Computed values

SnSiO₄ (No. 9), -1% [100] uniaxial strain by PBE -> lattice constant a 12.13 angstrom, cell length b 9.059 angstrom, lattice constant c 5.118 angstrom, D_calc 2.716 g cm⁻³, mean NN distance 1.739 angstrom, shortest bond length from Si to its first coordination sphere 1.624 angstrom
Sn₃GeSe₈ (No. 10), +2% [100] uniaxial strain by PBE+D3(BJ) -> lattice constant a 6.687 angstrom, cell length b 3.776 angstrom, lattice constant c 11.82 angstrom, D_calc 5.900 g cm⁻³, mean NN distance 2.682 angstrom, shortest bond length from Ge to its first coordination sphere 2.629 angstrom
Zr2AlN (P63/mmc), +1.6% biaxial strain in the (0001) plane by PBEsol -> lattice constant a 3.274 angstrom, lattice constant c 14.16 angstrom, D_calc 5.644 g cm⁻³, mean NN distance 2.441 angstrom, shortest bond length from Zr to its first coordination sphere 2.263 angstrom, longest center-to-vertex distance in the Zr coordination polyhedron 2.263 angstrom
SnO (No. 36), at p = 3 GPa by PBE+D3(BJ) -> lattice constant a 4.600 angstrom, cell length b 4.892 angstrom, lattice constant c 11.45 angstrom, D_calc 6.949 g cm⁻³, mean NN distance 2.160 angstrom, shortest bond length from O to its first coordination sphere 2.159 angstrom [observed: SnO (Cmc21): a = 5, b = 5.72, c = 11.12 Å (diffraction, on the paper's own axes); SnO (tetragonal, P4/nmm) at ambient pressure: density = 6.45 g/cm³ (298 K)]
wurtzite BAs (P63mc), +2.4% biaxial strain in the (0001) plane by PBEsol -> lattice constant a 3.442 angstrom, lattice constant c 5.547 angstrom, D_calc 5.003 g cm⁻³, mean NN distance 2.088 angstrom, shortest bond length from B to its first coordination sphere 2.088 angstrom, longest center-to-vertex distance in the B coordination polyhedron 2.102 angstrom [observed: unstrained BAs (F-43m): density = 5.22 g/cm³]
Mg₂Cd₂SeTe₃ (No. 8), +0.8% [001] uniaxial strain by r2SCAN -> lattice constant a 16.71 angstrom, cell length b 4.506 angstrom, lattice constant c 7.876 angstrom, D_calc 4.663 g cm⁻³, mean NN distance 2.719 angstrom, shortest bond length from Se to its first coordination sphere 2.638 angstrom
Li₂Co₃NbO₈ (No. 186), +1.2% [11-20] uniaxial strain by PBE -> lattice constant a 5.763 angstrom, lattice constant c 9.311 angstrom, D_calc 5.063 g cm⁻³, mean NN distance 1.891 angstrom, shortest bond length from Li to its first coordination sphere 1.769 angstrom, longest center-to-vertex distance in the Li coordination polyhedron 2.026 angstrom
Ta₃Re₇ (No. 156), at p = 4 GPa by PBEsol -> lattice constant a 2.763 angstrom, lattice constant c 23.24 angstrom, D_calc 19.96 g cm⁻³, mean NN distance 2.703 angstrom, shortest bond length from Re to its first coordination sphere 2.656 angstrom, longest center-to-vertex distance in the Re coordination polyhedron 2.916 angstrom
VNbS₄ (No. 187), (0001) biaxial strain, ε = -1.2% by rVV10 -> lattice constant a 3.262 angstrom, lattice constant c 12.22 angstrom, D_calc 4.013 g cm⁻³, mean NN distance 2.438 angstrom, shortest bond length from Nb to its first coordination sphere 2.480 angstrom, longest center-to-vertex distance in the Nb coordination polyhedron 2.480 angstrom
MgZnO₂ (No. 156), (0001) biaxial strain, ε = +1.5% by LDA -> lattice constant a 3.280 angstrom, lattice constant c 4.966 angstrom, D_calc 4.367 g cm⁻³, mean NN distance 1.961 angstrom, shortest bond length from Zn to its first coordination sphere 1.967 angstrom, longest center-to-vertex distance in the Zn coordination polyhedron 1.968 angstrom
NaLiNi₆Ge₄ (No. 71) by PBE -> lattice constant a 5.140 angstrom, cell length b 7.534 angstrom, lattice constant c 8.886 angstrom
RbAgF₃ (No. 221), +0.5% [111] uniaxial strain by LDA -> lattice constant a 4.258 angstrom, D_calc 5.384 g cm⁻³, mean NN distance 2.304 angstrom, shortest bond length from Rb to its first coordination sphere 3.004 angstrom, longest center-to-vertex distance in the Rb coordination polyhedron 3.018 angstrom, avg. transverse strain ε_T -0.205 %
orthorhombic CuSe by r2SCAN -> lattice constant a 3.922 angstrom, cell length b 7.018 angstrom, lattice constant c 17.14 angstrom, D_calc 6.020 g cm⁻³, mean NN distance 2.357 angstrom, shortest bond length from Cu to its first coordination sphere 2.286 angstrom [observed: CuSe (klockmannite, P63/mmc): density = 6.12 g/cm³ (calculated from X-ray cell)]
TiSnS₄ (No. 12) by PBE+D3(BJ) -> lattice constant a 22.95 angstrom, cell length b 3.524 angstrom, lattice constant c 6.248 angstrom, D_calc 4.005 g cm⁻³, mean NN distance 2.467 angstrom, ∠(a, c) of the conventional cell 104.7 deg
HfZrO₄ (No. 7) by PBEsol -> lattice constant a 5.053 angstrom, cell length b 5.032 angstrom, lattice constant c 5.238 angstrom, D_calc 8.321 g cm⁻³, mean NN distance 2.064 angstrom, ∠(a, c) of the conventional cell 90.20 deg
A-type Y2O3 (P-3m1), +2% biaxial strain in the (11-20) plane by PBEsol -> lattice constant a 3.675 angstrom, lattice constant c 5.899 angstrom, D_calc 5.542 g cm⁻³, mean NN distance 2.260 angstrom, shortest bond length from Y to its first coordination sphere 2.190 angstrom, longest center-to-vertex distance in the Y coordination polyhedron 2.625 angstrom [observed: unstrained Y2O3 (Ia-3): density = 5.031 g/cm³ (theoretical density of full-dense solid)]
CoP₃ skutterudite, (111) biaxial strain, ε = -0.75% by PBE -> lattice constant a 7.693 angstrom, D_calc 4.432 g cm⁻³, mean NN distance 2.210 angstrom, shortest bond length from Co to its first coordination sphere 2.210 angstrom, longest center-to-vertex distance in the Co coordination polyhedron 2.222 angstrom, lattice strain perpendicular to the (111) planes 0.447 % [observed: unstrained CoP3 (skutterudite, Im-3): a = 7.702 Å (298 K), density = 4.41 g/cm³ (298 K, X-ray density)]
LiSbS₂ (No. 15), (100) biaxial strain, ε = +0.5% by PBEsol -> lattice constant a 7.587 angstrom, cell length b 7.634 angstrom, lattice constant c 6.682 angstrom, D_calc 4.037 g cm⁻³, mean NN distance 2.615 angstrom, shortest bond length from Li to its first coordination sphere 2.669 angstrom [observed: LiSbS2 (C2/c): a = 8.021, b = 7.924, c = 6.699 Å (293 K, powder X-ray diffraction, on the paper's own axes)]
rock-salt ScSb (No. 225) by PBEsol -> lattice constant a 5.804 angstrom, D_calc 5.663 g cm⁻³, mean NN distance 2.902 angstrom [observed: a = 5.859 Å (NaCl type)]
Li₄Fe₄As₃Bi (No. 99), FM state by PBEsol -> lattice constant a 5.401 angstrom, lattice constant c 6.219 angstrom, D_calc 6.269 g cm⁻³, mean NN distance 2.479 angstrom
SiO₂ (No. 20) by r2SCAN -> lattice constant a 4.941 angstrom, cell length b 8.843 angstrom, lattice constant c 8.203 angstrom, D_calc 2.227 g cm⁻³, mean NN distance 1.607 angstrom, shortest bond length from O to its first coordination sphere 1.602 angstrom [observed: a = 5.034, b = 8.755, c = 8.212 Å (diffraction, on the paper's own axes), density = 2.26 g/cm³ (α-tridymite)]
NaAgCl₂ (No. 164), (0001) biaxial strain, ε = -0.75% by PBEsol -> lattice constant a 3.905 angstrom, lattice constant c 18.98 angstrom, D_calc 4.010 g cm⁻³, mean NN distance 2.749 angstrom, shortest bond length from Cl to its first coordination sphere 2.724 angstrom, longest center-to-vertex distance in the Cl coordination polyhedron 2.785 angstrom
LaAgTi₂O₆ (No. 123) by PBE -> lattice constant a 3.893 angstrom, lattice constant c 7.908 angstrom, D_calc 6.074 g cm⁻³, mean NN distance 2.103 angstrom
SnGe (No. 156) by r2SCAN -> lattice constant a 4.317 angstrom, lattice constant c 14.32 angstrom, D_calc 5.497 g cm⁻³, mean NN distance 2.603 angstrom, shortest bond length from Ge to its first coordination sphere 2.490 angstrom, longest center-to-vertex distance in the Ge coordination polyhedron 2.658 angstrom